Task: estimate the r²SCAN result for KO8P2Ta (space group R-3).
Answer: mass per unit volume 3.84 g/cm³, energy above the lowest-energy combination of other phases 8 meV/atom and atomization energy per atom 5.85 eV per atom

Task: estimate the r²SCAN result for BCo3NiU (space group P6/mmm).
Answer: mass per unit volume 11.28 g/cm³, energy above the lowest-energy combination of other phases 22 meV/atom, atomization energy per atom 5.30 eV per atom and DOS(EF) 0.80 per eV per atom

Q: What does derived from the RPA on formation and cohesion (on PBEsol's orbitals) give for CaNiSi3 (space group I4mm)?
A: The ΔEf per Ca atom (RPA) is -2.04 eV.

Q: What does r²SCAN give for ZrAsTe (space group Pnma)?
A: The average volume per atom is 22.5 Å^3/atom.

Task: estimate the r²SCAN result for In4Ir2Th5 (space group Pbam).
Answer: net magnetic moment μ 0.00 μ_B/atom

Q: What does r²SCAN give for Be2Ni (space group I4/mmm)?
A: The E_form is -0.32 eV per atom.

Q: What does r2SCAN+rVV10 give for Ge2I6Ru (space group P2/m)?
A: The E_form is -0.23 eV per atom.

Q: What does r2SCAN+rVV10 give for N2OS3U3 (space group Pmmn)?
A: The E_form is -2.11 eV per atom.

Q: What does Slack's formula on r2SCAN+rVV10's elastic constants give for Cs2I6PbSn (space group Fm-3m)?
A: The phonon thermal conductivity at T = 300 K (Slack model) is 0.7 W m-1 K-1.

Q: What does r²SCAN give for Mg3S2Te (space group Cmc21)?
A: The theoretical min. direct gap is 3.46 eV.

Q: What does PBEsol against the same mixture give for LiO4ScZr (space group Pmc21) (compare: mixture)?
A: The ΔE vs. competing-phase mixture (PBEsol) is 46 meV/atom.

Q: What does r²SCAN give for wurtz-stannite AgCd2GaS4?
A: The E_form is -0.72 eV per atom.

Q: What does PBE give for Mn6P4Zr (space group P-6m2)?
A: The average volume per atom is 12.2 Å^3/atom.

Q: What does r2SCAN+rVV10 give for BeBiCl5 (space group Pbcm)?
A: The net magnetic moment μ is 0.00 μ_B/atom.

Q: What does rev-vdW-DF2 give for AsOCl3 (space group Cmc21)?
A: The net magnetic moment μ is 0.00 μ_B/atom.

Q: What does r²SCAN give for F6MoSr (space group Fm-3m)?
A: The E_form is -3.28 eV per atom.

Task: estimate the HSE06 with spin-orbit coupling result for AsBiO4 (space group I41/a).
Answer: theoretical band-gap energy 3.89 eV

Task: estimate the r2SCAN+U+rVV10 result for Cl3NiTl (space group Pnma).
Answer: net magnetic moment μ 0.00 μ_B/atom

Q: What does r²SCAN give for CsInO2 (space group P4/nmm)?
A: The net magnetic moment μ is 0.00 μ_B/atom.

Task: estimate the PBE result for CoGdSi2 (space group Cmcm).
Answer: G 55 GPa and Young modulus 144 GPa

Task: estimate the r²SCAN result for BiCuS2 (space group P-3m1).
Answer: average volume per atom 22.2 Å^3/atom
In the lab, BiCuS2 (Pnma) shows a volume of 21.81 Å³/atom (diffraction).

Q: What does r²SCAN give for La2CrRuO6 (space group P21/c)?
A: The E_form is -2.78 eV per atom.

Task: estimate the r2SCAN+rVV10 result for FeO4Sb (space group I41md).
Answer: average volume per atom 11.0 Å^3/atom

Task: estimate the an optimally tuned hybrid result for K2Ti2O5 (space group C2/m).
Answer: theoretical band-gap energy 6.05 eV

Q: What does r²SCAN give for T12-Si?
A: The mass per unit volume is 2.24 g/cm³, the energy above the lowest-energy combination of other phases is 58 meV/atom and the atomization energy per atom is 4.61 eV per atom.
In the lab, Si (Fd-3m) shows a density of 2.3 g/cm³ (bulk) and a cohesive energy of 455.6 kJ/mol (298 K).

Q: What does r²SCAN give for GaMn2Pt (space group I4/mmm)?
A: The E_form is -0.51 eV per atom.

Task: estimate the PBE result for F6Li2Si (space group P21212).
Answer: E_form -3.11 eV per atom
When F6Li2Si (P321) is measured, the formation enthalpy is -704.4 kcal/mol (298 K).

Task: estimate the DD-RSH-CAM with spin-orbit coupling result for ordered PbBr0.5Cl1.5 (space group Pmc21).
Answer: theoretical band-gap energy 4.43 eV

Task: estimate the r²SCAN result for CoGaMn4 (space group Imm2).
Answer: mass per unit volume 7.15 g/cm³, atomization energy per atom 3.56 eV per atom and DOS(EF) 0.52 per eV per atom

Task: estimate the r²SCAN result for Hf2Ir5Pd (space group P4/mmm).
Answer: mass per unit volume 19.24 g/cm³, energy above the lowest-energy combination of other phases 35 meV/atom, atomization energy per atom 7.37 eV per atom and DOS(EF) 0.59 per eV per atom

Task: estimate the r2SCANh result for Ba2Li3N4Nb (space group C2/c).
Answer: average volume per atom 15.3 Å^3/atom

Task: estimate the r2SCAN+U+rVV10 result for Cl6FeLiRb2 (space group P4/mbm).
Answer: mass per unit volume 3.04 g/cm³